DFT results

[DFT-PBEsol] monoclinic In2Al2S5O (space group C2): hole mass (harmonic mean over directions) = 1.111 m_e, energy of mixing from InAlO3 and InAlS3 in the R32 structure = 77.46 meV/atom
[DFT (LDA)] tetragonal InTe (indium(II) telluride) (space group I4/mmm), biaxially strained by +1% in the (001) plane: lattice constant a = 4.341 Å, lattice constant c = 6.073 Å
[DFT-PBEsol] tetragonal YGaAl2N4 (space group P-42m), neutral vacant Y site (Va_Y), simulation box of 32 atoms: computed widest gap near the Fermi level = 1.200 eV, computed gap between filled and empty levels = 0.556 eV
[DFT-HSE06] tetragonal Cs2SnBrI5 (space group I4mm): computed widest gap near the Fermi level = 2.180 eV, computed gap between filled and empty levels = 0.843 eV [experiment: Cs2SnBrI5 (alloy, Fm-3m): optical gap 1.38 eV (film, UV-vis-NIR absorption edge)]
[HSE06@PBE] InP (indium(III) phosphide), (110)-oriented film, thickness ≈ 8 Å, Sb substituted for the outermost P: ionization potential = 4.52 eV
[DFT-PBE] LuRuB4 (space group Pbam): density of states within about 0.4 eV of the Fermi level = 0.210 states/eV per atom
[MACE-MPA-0 (machine-learned potential)] InGaAl2O6 (space group Cm): volume = 11.3 Å³/atom
[vdW-DF-cx] tetragonal Si5C2Ge3 (space group I-4m2), (100) surface, 7.2 Å thick: density of states within about 0.2 eV of the Fermi level = 0.192 states/eV per atom